Computed values

Task: estimate the DFT (PBEsol) result for SrZn2Sb2 (space group P-3m1).
Answer: cell parameter a 4.477 Å, c lattice constant 7.600 Å, mass density 5.814 g/cm3 and average nearest-neighbor distance ⟨d$_{NN}$⟩ 2.808 Å
As measured, it has a = 4.5, c = 7.716 Å (diffraction).

Task: estimate the DFT (PBEsol) result for hawleyite (CdS) (+1% (111) biaxial strain).
Answer: cell parameter a 5.856 Å, mass density 4.780 g/cm3, average nearest-neighbor distance ⟨d$_{NN}$⟩ 2.532 Å, shortest center-to-vertex distance in the Cd coordination polyhedron 2.532 Å, d$_{max}$ from Cd to its first coordination shell 2.537 Å and relative change in the (111) interplanar spacing -0.914 %
In the lab, unstrained CdS (cubic, F-43m) shows a density of 4.82 g/cm³. In the lab, unstrained CdS (zincblende, F-43m) shows a = 5.833 Å.

Q: What does DFT (PBEsol) give for ordered Ta$_{0.5}$Nb$_{0.5}$C (space group P4/mmm, #123)?
A: The cell parameter a is 3.143 Å, the c lattice constant is 4.444 Å, the mass density is 11.27 g/cm3 and the average nearest-neighbor distance ⟨d$_{NN}$⟩ is 2.222 Å.

Task: estimate the DFT (PBEsol) result for body-centered cubic Au.
Answer: cell parameter a 3.240 Å, mass density 19.23 g/cm3, average nearest-neighbor distance ⟨d$_{NN}$⟩ 2.806 Å and average distance from Au to its 8 nearest neighbors 2.806 Å
When Au (Fm-3m) is measured, the density is 19.3 g/cm³ (pure).

Q: What does DFT (PBEsol) give for rock-salt CaO (space group Fm$\bar{3}$m, #225) (remark: doubtful)?
A: The cell parameter a is 4.776 Å and the average nearest-neighbor distance ⟨d$_{NN}$⟩ is 2.388 Å.
Experimentally, it has a = 4.811 Å (fcc, 298 K).

Task: estimate the DFT (PBEsol) result for delta-HAlO$_2$ (space group Pmn2$_1$, #31) (+3% (001) biaxial strain).
Answer: cell parameter a 2.922 Å, cell parameter along the b axis 4.309 Å, c lattice constant 4.642 Å, mass density 3.409 g/cm3, average nearest-neighbor distance ⟨d$_{NN}$⟩ 1.369 Å and shortest center-to-vertex distance in the Al coordination polyhedron 1.874 Å
As measured, HAlO2 (Pmn21) has a = 2.832, b = 4.224, c = 4.713 Å (diffraction, on the paper's own axes). As measured, unstrained HAlO2 (δ, Pmn21) has a density of 3.533 g/cm³.

Task: estimate the DFT (PBEsol) result for shandite Rh3Sn2S2 (space group R-3m).
Answer: cell parameter a 5.628 Å, c lattice constant 13.28 Å, mass density 8.347 g/cm3 and average nearest-neighbor distance ⟨d$_{NN}$⟩ 2.431 Å
Measurements on it find a = 5.627, c = 13.307 Å (trigonal) and a density of 8.243 g/cm³ (trigonal, X-ray density).

Q: What does DFT (PBEsol) give for hcp Y (space group P63/mmc) (at 2 GPa)?
A: The cell parameter a is 3.534 Å, the c lattice constant is 5.523 Å, the mass density is 4.942 g/cm3, the average nearest-neighbor distance ⟨d$_{NN}$⟩ is 3.434 Å, the shortest center-to-vertex distance in the Y coordination polyhedron is 3.434 Å and the d$_{max}$ from Y to its first coordination shell is 3.534 Å.
In experiments on Y (P63/mmc) at ambient pressure, the density is 4.469 g/cm³ (293 K). In experiments on Y (hcp, P63/mmc) at ambient pressure, a = 3.67 Å (99.5% pure).

Q: What does DFT (PBEsol) give for cubic Laves phase LaAl$_2$?
A: The cell parameter a is 8.060 Å, the mass density is 4.893 g/cm3 and the average nearest-neighbor distance ⟨d$_{NN}$⟩ is 3.014 Å.
As measured, it has a = 8.16 Å (C15 (Cu2Mg type)) and a density of 4.74 g/cm³ (X-ray density).

Q: What does DFT (PBEsol) give for B3 BeTe?
A: The cell parameter a is 5.612 Å, the mass density is 5.134 g/cm3, the average nearest-neighbor distance ⟨d$_{NN}$⟩ is 2.430 Å, the shortest center-to-vertex distance in the Be coordination polyhedron is 2.430 Å and the d$_{max}$ from Be to its first coordination shell is 2.430 Å.
Experiment gives BeTe (F-43m) a = 5.626 Å (sphalerite, 298 K) and a density of 5.09 g/cm³ (zincblende, calculated (X-ray) density).

Task: estimate the DFT (PBEsol) result for Ti$_2$InC MAX phase.
Answer: cell parameter a 3.108 Å, c lattice constant 14.03 Å, mass density 6.298 g/cm3, average nearest-neighbor distance ⟨d$_{NN}$⟩ 2.330 Å, shortest center-to-vertex distance in the Ti coordination polyhedron 2.106 Å and d$_{max}$ from Ti to its first coordination shell 2.106 Å
Measurements on it find a = 3.13, c = 14.06 Å (MAX phase) and a density of 6.2 g/cm³ (theoretical density from lattice parameters).

Q: What does DFT (PBEsol) give for ScInN2 (space group P4/mmm) (-3% biaxial strain in the (001) plane)?
A: The cell parameter a is 3.117 Å, the c lattice constant is 4.721 Å, the mass density is 6.798 g/cm3, the average nearest-neighbor distance ⟨d$_{NN}$⟩ is 2.204 Å, the shortest center-to-vertex distance in the N coordination polyhedron is 2.204 Å and the d$_{max}$ from N to its first coordination shell is 2.361 Å.

Q: What does DFT (PBEsol) give for antifluorite Mg$_2$Si?
A: The cell parameter a is 6.324 Å, the mass density is 2.015 g/cm3 and the average nearest-neighbor distance ⟨d$_{NN}$⟩ is 2.738 Å.
Experimentally, it has a = 6.351 Å (β, cubic, precipitate phase in Al-Mg-Si alloys) and a density of 1.95 g/cm³.

Q: What does DFT (PBEsol) give for rock-salt ScAs (space group Fm$\bar{3}$m, #225) (10 GPa)?
A: The cell parameter a is 5.256 Å, the mass density is 5.483 g/cm3, the average nearest-neighbor distance ⟨d$_{NN}$⟩ is 2.628 Å, the shortest center-to-vertex distance in the As coordination polyhedron is 2.628 Å, the d$_{max}$ from As to its first coordination shell is 2.628 Å and the volume change is -8.629 %.
When ScAs (NaCl type, Fm-3m) at ambient pressure is measured, a = 5.487 Å.

Q: What does DFT (PBEsol) give for γ''-NbNi$_3$ (space group I4/mmm, #139)?
A: The cell parameter a is 3.589 Å, the c lattice constant is 7.386 Å, the mass density is 9.391 g/cm3 and the average nearest-neighbor distance ⟨d$_{NN}$⟩ is 2.538 Å.
In the lab, it shows a = 3.624, c = 7.406 Å (γ'' (body-centred tetragonal)).

Q: What does DFT (PBEsol) give for CsCl-type CsBr?
A: The cell parameter a is 4.247 Å, the mass density is 4.614 g/cm3, the average nearest-neighbor distance ⟨d$_{NN}$⟩ is 3.678 Å, the shortest center-to-vertex distance in the Br coordination polyhedron is 3.678 Å and the d$_{max}$ from Br to its first coordination shell is 3.678 Å.
In the lab, CsBr (Pm-3m) shows a = 4.29 Å (cubic CsCl type, quoted experimental value) and a density of 4.456 g/cm³ (CsCl structure).